We ran N12 on TaZr2Ge2 (P4/mbm) and found that its density of states N(E) averaged over approximately EF ± 0.2 eV is 0.449 states/eV per atom.

We ran MS-B86bl on the (010) surface plane of RuV2 (Cmcm) (12.6 Å thick) and found that its theoretical band gap Eg is 0.00 eV.

When a zirconium substitutional on chromium (Zr_Cr) (12-fold site) in Cr23C6 (Fm-3m) (1 out of 23) is calculated with DFT-HSE06, the density of states N(E) averaged over approximately EF ± 0.4 eV is 0.487 states/eV per atom.

When SrAlGaS4 (I222) is calculated with DFT-PBEsol, the one-third of the trace of the high-frequency dielectric tensor is 5.171 and the long-wavelength index of refraction (isotropic average) is 2.274.

When TlAgGeF6 (P312) is calculated with DFT-PBEsol, the formation enthalpy is -2.01 eV/atom.

When a beryllium substitutional on germanium (Be_Ge) in phenacite-type Ge3N4 (1 out of 18) is calculated with DFT-r2SCAN, the maximum spin magnetic moment on a single atom is 0.573 μB.

We ran SCAN+rVV10 on a neutral In vacancy (site 1 of 3) in YSc3In3N7 (Cm) (42-atom cell, from the pure elements) (remark: doubtful: it includes the strain energy of another functional's geometry) and found that its formation enthalpy is 5.45 eV.

When a neutral sulfur vacancy (V_S) (site 2 of 3) in Pb8S5Se3 (P-1) (32-atom cell, μi = μi(pure element)) is calculated with r2SCAN+rVV10+SOC (remark: doubtful: it includes the strain energy of another functional's geometry), the formation enthalpy is 2.24 eV.

We ran N12 on Hg3Cd5O8 (P1) (remark: doubtful: it includes the strain energy of another functional's geometry) and found that its HgO–CdO mixing energy (Pnma endmembers as reference) is 18.79 meV per atom.

We ran evGW0@r2SCAN on GaAl3In6P10 (C2) and found that its theoretical band gap Eg is 2.02 eV.

When a neutral Ru vacancy in La5Ru2Au (Fmmm) (32-atom cell) is calculated with HSE03, the density of states N(E) averaged over approximately EF ± 0.4 eV is 0.876 states/eV per atom.

We ran SCAN on C15 Co2Nb (Fd-3m) and found that its density of states N(E) averaged over approximately EF ± 0.4 eV is 1.408 states/eV per atom.

We ran r2SCAN+D3(BJ) on 1T-Ta2CS2 (P-3m1) and found that its cell parameter a is 3.269 Å, its lattice constant c is 8.566 Å, its density ρ is 9.174 g/cm³, its mean nearest-neighbour (NN) spacing is 2.327 Å and its average interlayer distance d is 8.566 Å. When it is measured, a = 3.265, c = 8.537 Å (experimental cell quoted from ICSD 23790).

We ran DFT-PBEsol on a tungsten substitutional on cerium (W_Ce) in ceria (CeO2) (1 out of 16) and found that its cell parameter a is 5.372 Å, its mean dopant–neighbour distance over the 8 closest atoms is 2.127 Å and its volumetric strain based on volume per atom is -1.457 %.

We ran DFT (LDA) on the (11-20) surface of ScAg2InO4 (P-3m1) (8.1 Å film) and found that its theoretical minimum direct energy gap is 0.971 eV.

When a slab cut parallel to the (100) plane of IrHf2Si2 (≈8-Å-thick layer, indices in the ordered crystal's lattice basis) is calculated with DFT-PBEsol, the cell parameter a is 5.265 Å, the cell length b is 8.098 Å, the mean nearest-neighbour (NN) spacing is 2.528 Å and the vertical distance between the top and bottom atoms is 5.942 Å.

When Co2CuSrF8 (Cmmm) is calculated with r2SCAN+rVV10, the V/N is 13.2 Å3/atom.

We ran rVV10 on an aluminum substitutional on germanium (Al_Ge) in CoCrGe (P6_3/mmc) (1 out of 12) (remark: doubtful: it includes the strain energy of another functional's geometry) and found that its substitution energy is -0.30 eV.

We ran DFT-PBEsol on a calcium substitutional on barium (Ca_Ba) (17-fold site) in Ga3Ag8Ba3 (P-1) (1 out of 6) and found that its substitution energy is -0.28 eV.

We ran HSE03 on the (100) surface plane of Zn2MgSe3 (I-4m2) (10.1 Å thick) and found that its theoretical minimum direct energy gap is 2.827 eV.

When NiDySi2 (Cmcm) is calculated with DFT-PBEsol (remark: not the ground state), the net spin moment is 1.20 μB/atom.

We ran DFT-HSE06 on a scandium substitutional on cobalt (Sc_Co) in CoTlF6 (R-3) (1 out of 4) and found that its M_tot per cell is 12 μB and its maximum spin magnetic moment on a single atom is 3.314 μB.

When a zinc substitutional on gallium (Zn_Ga) in NbGaO4 (C2/m) (with 25% zinc) is calculated with HLE16, the M_tot per cell is 1.003 μB and the maximum spin magnetic moment on a single atom is 0.673 μB.

We ran DFT-HSE06 on the (110) surface plane of ZnAgPtSc (F-43m) (4.5 Å thick) and found that its work function Φ is 3.79 eV.